- AgCuS (silver copper sulfide) (Pnma): PET-OMAD-S (machine-learned potential) volume 17 Å³/atom; vs experimental value: AgCuS (Pmc21): volume 17.58 Å³/atom (13 K, diffraction)
- C1 Ge1 Si4 (Imm2): PBEsol volume 17 Å³/atom